With HLE16, we obtain for chalcopyrite BeGeN2 a mean electronic relative permittivity of 4.704, a long-wavelength refractive index (mean over directions) of 2.169 and a birefringence (extraordinary less ordinary index) of 0.021. With DFT (r2SCAN), we obtain for ZrHf2Se4S2 (Cm) (remark: doubtful) a mean electronic relative permittivity of 10.20 and a long-wavelength refractive index (mean over directions) of 3.193. Calculations on CaN6 (Fddd) with EV93 yield a mean electronic relative permittivity of 2.987 and a long-wavelength refractive index (mean over directions) of 1.728. With DFT (r2SCAN), we obtain for LiAgAl2S4 (I-42m) a mean electronic relative permittivity of 4.625, a long-wavelength refractive index (mean over directions) of 2.151 and a birefringence (extraordinary less ordinary index) of 0.033. With r²SCAN+D3(BJ)-ATM, we obtain for Lu2MgSiO6 (I4/m) a mean electronic relative permittivity of 4.003, a long-wavelength refractive index (mean over directions) of 2.001 and a birefringence (extraordinary less ordinary index) of 0.098. Calculations on AuKS2 (P4/mbm) with PBEsol+D3(BJ) yield a mean electronic relative permittivity of 6.534 and a long-wavelength refractive index (mean over directions) of 2.556. With DFT (r2SCAN), we obtain for Hf3N4 (C2/m) (-1.5% biaxial strain parallel to (001)) (remark: doubtful) a mean electronic relative permittivity of 8.675 and a long-wavelength refractive index (mean over directions) of 2.945. Calculations on Ge3Si7 (R3m) with DFT-PBEsol (remark: doubtful) yield a mean electronic relative permittivity of 14.36 and a long-wavelength refractive index (mean over directions) of 3.789. With DFT-PBEsol, we obtain for CsKPdBr4 (I-4m2) a mean electronic relative permittivity of 3.066 and a long-wavelength refractive index (mean over directions) of 1.751. Calculations on InSc3Cd2O8 (R-3m) with DFT (r2SCAN) yield a mean electronic relative permittivity of 4.197, a long-wavelength refractive index (mean over directions) of 2.049 and a birefringence (extraordinary less ordinary index) of 0.005. With DFT-PBEsol, we obtain for HgRb2Se2 (I4/mmm) (in the unit cell of K2HgSe2) a mean electronic relative permittivity of 3.793 and a long-wavelength refractive index (mean over directions) of 1.948. With DFT-PBEsol, we obtain for RbCs4AuP2 (R-3m) (remark: doubtful) a mean electronic relative permittivity of 7.336 and a long-wavelength refractive index (mean over directions) of 2.708. With DFT-PBEsol, we obtain for VKCl6 (R-3) (remark: doubtful) a mean electronic relative permittivity of 6.135 and a long-wavelength refractive index (mean over directions) of 2.477. With r²SCAN+D3(BJ), we obtain for AlGa3PAs3 (Pmm2) (-0.75% uniaxial strain parallel to [010]) a mean electronic relative permittivity of 10.09 and a long-wavelength refractive index (mean over directions) of 3.176. With r²SCAN+D3(BJ), we obtain for Ca2SnF8 (C2/m) (+0.75% shear strain between [010] and [001]) a mean electronic relative permittivity of 2.166 and a long-wavelength refractive index (mean over directions) of 1.472. Calculations on chalcopyrite MgSiP2 (I-42d) (+2.25% shear strain between [100] and [001]) with r²SCAN+D4 yield a mean electronic relative permittivity of 7.725 and a long-wavelength refractive index (mean over directions) of 2.779. When unstrained MgSiP2 (I-42d) is measured, the electronic permittivity is 7.423 (single crystal, in the basal plane, ellipsometry). Calculations on Rb2NaRhI2Br4 (C2/m) with DFT (r2SCAN) yield a mean electronic relative permittivity of 3.480 and a long-wavelength refractive index (mean over directions) of 1.866. With DFT-PBEsol, we obtain for AlGaInBAs3N (P1) (remark: doubtful) a mean electronic relative permittivity of 14.59 and a long-wavelength refractive index (mean over directions) of 3.820. Calculations on Zn2Be2S3Se (Pm) with r²SCAN+D4 yield a mean electronic relative permittivity of 5.433 and a long-wavelength refractive index (mean over directions) of 2.331. Calculations on NbYS4 (I41/a) with DFT (r2SCAN) (remark: doubtful) yield a mean electronic relative permittivity of 8.457 and a long-wavelength refractive index (mean over directions) of 2.908. Calculations on Zn4MgSeTe4 (Imm2) with DFT-PBEsol (remark: doubtful) yield a mean electronic relative permittivity of 8.038 and a long-wavelength refractive index (mean over directions) of 2.835. With DFT-PBEsol, we obtain for ZnHgCd2SeS3 (Pmm2) (remark: doubtful) a mean electronic relative permittivity of 7.945 and a long-wavelength refractive index (mean over directions) of 2.819. Calculations on SnCaSeO6 (P312) with SOGGA11 yield a mean electronic relative permittivity of 3.301, a long-wavelength refractive index (mean over directions) of 1.817 and a birefringence (extraordinary less ordinary index) of -0.196. Calculations on AgKC2 (P4/mmm) with DFT-PBEsol (remark: doubtful: it relaxed to a cell whose proportions differ from the given one's by over 8%) yield a mean electronic relative permittivity of 3.541, a long-wavelength refractive index (mean over directions) of 1.882 and a birefringence (extraordinary less ordinary index) of 0.534. With DFT-PBEsol, we obtain for Na2K2SiCN4 (Cm) (remark: doubtful) a mean electronic relative permittivity of 3.306 and a long-wavelength refractive index (mean over directions) of 1.818. With r²SCAN+D3(BJ), we obtain for Al6P2AsSb3 (P3m1) (remark: doubtful) a mean electronic relative permittivity of 8.984 and a long-wavelength refractive index (mean over directions) of 2.997. Calculations on K3ClBr2 (P-3m1) (pressurized to 1 GPa) with DFT (LDA) yield a mean electronic relative permittivity of 2.616, a long-wavelength refractive index (mean over directions) of 1.617 and a birefringence (extraordinary less ordinary index) of -0.002. With r²SCAN+D3(BJ), we obtain for In2ZnLi2Se4S (Cm) a mean electronic relative permittivity of 5.529 and a long-wavelength refractive index (mean over directions) of 2.351. Calculations on B2PAs (I-42d) (-3% uniaxial strain parallel to [110]) with r²SCAN+D3(BJ) (remark: doubtful) yield a mean electronic relative permittivity of 9.098 and a long-wavelength refractive index (mean over directions) of 3.016. With DFT-PBEsol, we obtain for TlKS3 (Cmc21) (+3.38% shear, axes [001] and [010]) (remark: doubtful) a mean electronic relative permittivity of 7.758 and a long-wavelength refractive index (mean over directions) of 2.785. Calculations on RbKPdBr4 (Pmmm) (+3.38% shear strain between [001] and [100]) with DFT-PBEsol (remark: doubtful) yield a mean electronic relative permittivity of 3.124 and a long-wavelength refractive index (mean over directions) of 1.768. Calculations on MgCd3S3Se (P3m1) (at 1 GPa) with SG4 (remark: doubtful) yield a mean electronic relative permittivity of 5.827 and a long-wavelength refractive index (mean over directions) of 2.414.